Computed values

With PBE, we obtain for CsCl-type MnNi (-2% biaxial strain in the (001) plane) a volume of 12 Å³/atom. As measured, unstrained MnNi (Pm-3m) has a volume of 13.23 Å³/atom (diffraction).
With PBE+D3, we obtain for tetragonal GaLaO4Sr in I4mm (-0.75% biaxial strain in the (110) plane) an energy relative to the unstrained cell of 1.427 meV/atom and a mean in-plane stress, positive in tension of -2.105 GPa.
Calculations on Sr4As3 in I-43d with PBE yield a formation energy of -1.1 eV/atom.
Calculations on tetragonal AgMn6N2Zn in P4/mmm with PBE yield a density of states within about 0.2 eV of the Fermi level of 0.779 states/eV per atom, a spin polarisation near the Fermi level of -18.63 % and a largest spin moment on one atom of 2.599 μB.
With PBE, we obtain for In3GaP4 in Amm2 (on the lattice of In3GaAs4) (remark: doubtful: the gap is so narrow that the bands may be crossed or inverted) a calculated band gap of 0.1 eV. When In0.75Ga0.25P (P63mc) is measured, the band gap is 1.6 eV (nanostructure, 10 K, photoluminescence assigned to band-to-band emission).
Calculations on rhombohedral Pb2Pt3STe in R3m (-0.5% uniaxial strain along [0001]) with PBE yield a mean transverse strain of 0.287 %.
Calculations on ZrTi2GeO8 in P2 (+3% uniaxial strain along [010]) with PBEsol yield a mean electron effective mass of 1.03 m_e.
Calculations on trigonal Al4SSe2Te in P3m1 with PBE+D3(BJ) yield a lowest optical phonon at the zone centre (negative if imaginary) of 22.54 cm⁻¹.
With LDA, we obtain for rhombohedral SSc2SeTe in R3m a volume of 24 Å³/atom.
With PBEsol, we obtain for orthorhombic C2HfN2Zr3 in Pmm2 a formation energy of -1.5 eV/atom.
Calculations on tetragonal Co2Fe2NiPt in P4mm (+3.6% biaxial strain in the (001) plane) with SevenNet-0 (machine-learned potential) yield an energy relative to the unstrained cell of 4.251 meV/atom and a mean in-plane stress, positive in tension of 1.170 GPa.
Calculations on soda niter (NNaO3) (at 6 GPa) with PBEsol yield a lattice constant a of 4.995 Å, a lattice constant c of 14.87 Å, a density of 2.635 g/cm³, a mean distance to the nearest neighbour of 1.459 Å, a shortest distance from O to its first shell of neighbours of 1.256 Å and a longest distance from O to its first shell of neighbours of 1.256 Å. Measurements on NNaO3 (R-3c) at ambient pressure find a density of 2260 kg/m³, or 2.26 g/cm³ (solid). Measurements on NNaO3 (soda niter (calcite type), R-3c) at ambient pressure find a = 5.07, c = 16.829 Å (298 K, X-ray diffraction).
Calculations on monoclinic Be2STe3Zn2 in Cm (+3% biaxial strain in the (001) plane, other dimensions held) with PBEsol yield a mean distance to the nearest neighbour of 2.375 Å, a shortest distance from Be to its first shell of neighbours of 2.155 Å and a longest distance from Be to its first shell of neighbours of 2.156 Å.
Calculations on MnAsS in Pnma with PBE (remark: not the ground state) yield a density of states within about 0.4 eV of the Fermi level of 0.418 states/eV per atom, a spin polarisation near the Fermi level of 19.76 % and a largest spin moment on one atom of 3.701 μB.
With PET-OMat-S (machine-learned potential), we obtain for KBiHf2O6 in Amm2 (+1.5% biaxial strain in the (100) plane) an energy relative to the unstrained cell of 4.890 meV/atom and a mean in-plane stress, positive in tension of 3.446 GPa.
With MACE-MPA-0 (machine-learned potential), we obtain for orthorhombic BiNbO6Pb2 in Amm2 (-3% biaxial strain in the (010) plane) an energy relative to the unstrained cell of 8.817 meV/atom and a mean in-plane stress, positive in tension of -2.746 GPa.
With MS2, we obtain for cubic O2Ti in Fd-3m (at 1.5 GPa) (remark: doubtful) a hole mass (harmonic mean over directions) of 1.377 m_e. As measured, O2Ti (anatase, I41/amd) at ambient pressure has a hole mass of 0.8 m_e.
Calculations on orthorhombic Be3HgS2Se2 in Pmm2 (-1% biaxial strain in the (010) plane) with PBEsol (remark: doubtful) yield a hole mass (harmonic mean over directions) of 0.630 m_e.
Calculations on C15 TaV2 in Fd-3m with PBE yield a lattice constant a of 7.132 Å, a density of 10.36 g/cm³ and a mean distance to the nearest neighbour of 2.667 Å. Experiment gives it a = 7.16 Å (MgCu2 type, neutron diffraction).
With r2SCAN+SOC, we obtain for rock-salt NTi a density of states within about 0.2 eV of the Fermi level of 0.406 states/eV per atom and a mean Fermi velocity of 7.306 10⁵ m/s.
With LAK, we obtain for rutile NbO2 in P42/mnm a density of states within about 0.2 eV of the Fermi level of 0.453 states/eV per atom.
Calculations on a sheet of AsB with PBEsol yield an electron affinity of 4.2 eV.
With PET-OMAD-S (machine-learned potential), we obtain for Cd3ZnSe4 in Pm a volume of 27 Å³/atom.
With PW91, we obtain for monoclinic BaOSeZn in Pm (+3% biaxial strain in the (001) plane, other dimensions held) a calculated smallest direct gap of 1.228 eV.